formula & symmetry & system & theory & remark & result & measured \\
\hline
TiSiO4 & F-43m & +2.4% shear strain between [110] and [001] & rigid-ion Morse (force field) & - & lowest zone-centre optic mode frequency (negative when imaginary) 60.98 cm^-1 & - \\
rhombohedral CdFeC₂O₆ & R3̄ & - & PET-OMat-S (machine-learned potential) & - & lowest zone-centre optic mode frequency (negative when imaginary) 121.6 cm^-1 & - \\
cubic Li₃In & Fm3̄m & - & PBE+D3(BJ) & - & lowest zone-centre optic mode frequency (negative when imaginary) 221.5 cm^-1 & - \\
rhombohedral ordered AlAs₀.₅Sb₀.₅ & R3m & under biaxial strain of -1.5% in the (0001) plane & PBE+D3(BJ) & - & lowest zone-centre optic mode frequency (negative when imaginary) 57.28 cm^-1 & - \\
hexagonal AlSn & P6̄m2 & uniaxially strained by -1.5% along [0001] & LDA & - & lowest zone-centre optic mode frequency (negative when imaginary) 132.5 cm^-1 & - \\
cubic Ca₂MgOsO₆ & Fm3̄m & - & MACE-MPA-0 (machine-learned potential) & - & lowest zone-centre optic mode frequency (negative when imaginary) -204.4 cm^-1 & - \\
trigonal ordered GaTe₀.₂₅Se₀.₅S₀.₂₅ & P3m1 & - & PET-MAD-S 1.6+D3(BJ) (machine-learned potential) & - & lowest zone-centre optic mode frequency (negative when imaginary) 20.25 cm^-1 & - \\
wurtzite CdTe & - & - & PBE & - & lowest zone-centre optic mode frequency (negative when imaginary) 25.31 cm^-1 & - \\
CsCl-type RuAl & - & under biaxial strain of +2% in the (001) plane & PBEsol & - & lowest zone-centre optic mode frequency (negative when imaginary) 303.9 cm^-1 & - \\
Fe9PtPdNi & Amm2 & - & EAM (force field) & - & lowest zone-centre optic mode frequency (negative when imaginary) 55.93 cm^-1 & - \\
breithauptite (NiSb) & P6₃/mmc & under biaxial strain of +2% in the (0001) plane & PBEsol & - & lowest zone-centre optic mode frequency (negative when imaginary) 119.4 cm^-1 & - \\
cubic LaPdCdCu & F4̄3m & - & SevenNet-0 (machine-learned potential) & - & lowest zone-centre optic mode frequency (negative when imaginary) 23.13 cm^-1 & - \\
hexagonal GdYN₂ & P6̄m2 & at a pressure of 5 GPa & PBEsol & - & lowest zone-centre optic mode frequency (negative when imaginary) -60.89 cm^-1 & - \\
Al2SeS & P-3m1 & - & PET-OMAD-S+D3(BJ) (machine-learned potential) & - & lowest zone-centre optic mode frequency (negative when imaginary) 30.24 cm^-1 & - \\
hexagonal Cd₃Al & P6̄m2 & - & PET-OMat-S (machine-learned potential) & - & lowest zone-centre optic mode frequency (negative when imaginary) 17.15 cm^-1 & - \\
4H-SiC & P6₃mc & - & r2SCAN & - & lowest zone-centre optic mode frequency (negative when imaginary) 200.1 cm^-1; average ε∞ 6.620; directionally averaged long-wavelength refractive index 2.573; linear birefringence (e-ray index minus o-ray index) 0.050 & electronic permittivity = 6.78 (4H, along c), refractive index = 2.698 (4H, at 498 nm); SiC (4-layer polytype, P63mc): size of the birefringence = 0.0543 (doped, at 584 nm, interference fringes in a prism) \\
α-quartz SiO₂ & - & at a pressure of 5 GPa & PET-MAD-S 1.6 (machine-learned potential) & - & lowest zone-centre optic mode frequency (negative when imaginary) 142.2 cm^-1 & - \\
orthorhombic ordered Ta₁.₅Nb₁.₅Ga & Pmm2 & - & MACE-MPA-0 (machine-learned potential) & - & lowest zone-centre optic mode frequency (negative when imaginary) 50.24 cm^-1 & - \\
L10 NiCu & - & under biaxial strain of +1.5% in the (100) plane & PET-OMAD-S (machine-learned potential) & - & lowest zone-centre optic mode frequency (negative when imaginary) 181.5 cm^-1 & - \\
tetragonal TmMn₂B₂C & I4/mmm & - & SevenNet-l3i5 (machine-learned potential) & doubtful: it relaxed to a cell whose proportions differ from the given one's by over 8% & lowest zone-centre optic mode frequency (negative when imaginary) 34.86 cm^-1 & - \\
tetragonal Zn₄ZrP₂As₂ & P4/mmm & - & PBEsol & - & lowest zone-centre optic mode frequency (negative when imaginary) 39.77 cm^-1 & - \\
monoclinic In₂Al₄NP₅ & Cm & - & PET-OMat-S (machine-learned potential) & - & lowest zone-centre optic mode frequency (negative when imaginary) 54.16 cm^-1 & - \\
rhombohedral ordered Ta₁.₅Nb₁.₅Pb & R32 & - & MACE-MPA-0 (machine-learned potential) & - & lowest zone-centre optic mode frequency (negative when imaginary) 61.65 cm^-1 & - \\
tetragonal Pb₂TiMoO₆ & P4/mmm & - & CHGNet 0.3.0 (machine-learned potential) & - & lowest zone-centre optic mode frequency (negative when imaginary) -127.1 cm^-1 & - \\